* CuZr (space group No. 221): EAM (force field) cell volume per atom 17 Å³ per atom
* CoF3 (space group No. 221): MACE-MPA-0 (machine-learned potential) cell volume per atom 14 Å³ per atom [experimental value: CoF3 (R-3c): volume 12.09 Å³/atom (diffraction)]
* Cu7Ag (space group No. 225): DFT-HSE06 cell volume per atom 13 Å³ per atom
* Sn6Se5Te (space group No. 164): DFT-r2SCAN cell volume per atom 28 Å³ per atom
* RbCoSe2 (space group No. 15): DFT-PBEsol cell volume per atom 26 Å³ per atom
* fluorite TiO2: MS1 cell volume per atom 9 Å³ per atom [experimental value: TiO2 (P42/mnm): volume 10.39 Å³/atom (300 K, diffraction)]
* CdZn7S8 (space group P3m1): DFT-HSE06 cell volume per atom 21 Å³ per atom
* LaPtGa2 (space group No. 65), biaxially strained by -1.5% in the (010) plane: rMS-RPBEl cell volume per atom 21 Å³ per atom
* rutile SnO2 (space group P42/mnm), -0.75% biaxial strain in the (100) plane: DFT-r2SCAN cell volume per atom 12 Å³ per atom [experimental value: unstrained SnO2 (P42/mnm): volume 11.92 Å³/atom (diffraction)]
* W2Ga3 (space group No. 2): DFT-r2SCAN cell volume per atom 15 Å³ per atom
* Cu2ZnIn2Se5 (space group No. 8): DFT-PBEsol cell volume per atom 24 Å³ per atom
* Mn2Ni9Sb (space group No. 123): SevenNet-0 (machine-learned potential) cell volume per atom 12 Å³ per atom
* Zr4GeCdC2 (space group No. 187): DFT-r2SCAN cell volume per atom 17 Å³ per atom
* ScAl4N5 (space group Immm), -1.2% biaxial strain in the (001) plane: DFT-PBEsol cell volume per atom 9 Å³ per atom
* IrCo8 (space group I4/mmm): DFT-PBEsol cell volume per atom 11 Å³ per atom
* NiAs-type NbS, 5 GPa: PET-MAD-S 1.6 (machine-learned potential) cell volume per atom 15 Å³ per atom [experimental value: NbS (P63/mmc) at ambient pressure: volume 15.42 Å³/atom (diffraction)]